Computed values

MoRu₃ (space group I4/mmm) by HSE06 hybrid DFT → E_form 0.0 eV/atom
LaPtAs (space group P-6m2) by HSEsol → theoretical band gap Eg 0.0 eV
CsMgAgS₂ (space group Cmme), (010) plane strained biaxially by +1.5% by HSE06 hybrid DFT (remark: without LO-TO splitting) → top zone-centre optical mode 373 cm⁻¹
LuScBiTe (space group P1) by PET-OMAD-S (machine-learned potential) → volume per atom 27 Å³ per atom
MgScNO (space group P4/mmm), -2.4% uniaxial strain along [001] by DFT (PBEsol) → elastic strain energy 6.544 meV/atom, σ_uniaxial (tensile > 0) -8.470 GPa
A15 V₃Sb by HSE12s → volume per atom 14 Å³ per atom [lab value: volume = 15.07 Å³/atom (diffraction)]
Zn₂YSnN (space group P4/mmm) by DFT (PBEsol) → volume per atom 17 Å³ per atom
Ni₂Te (space group Cmcm), (010) plane strained biaxially by +1.5% by r²SCAN+rVV10 → cell parameter a 3.654 Å, b lattice parameter 15.54 Å, cell parameter along the c axis 3.694 Å, volumetric mass density 7.757 g cm⁻³, mean nearest-neighbour (NN) spacing 2.457 Å, smallest first-neighbour distance of tellurium 2.457 Å
KLi₂Sb (space group Pmmn) by PBEsol+D3 → E_form -0.6 eV/atom
Mg3Zn2Te5 (space group I-4m2), +0.75% uniaxial strain along [001] by HSE06 hybrid DFT → theoretical lowest direct bandgap 2.622 eV
CaPdAl₆ (space group P4/mmm), (001) plane strained biaxially by -1.6% by SG4 (remark: doubtful) → elastic strain energy 3.181 meV/atom
Ti₂IrSi₂ (space group Immm) by PET-OMat-S (machine-learned potential) → bulk modulus B0 179 GPa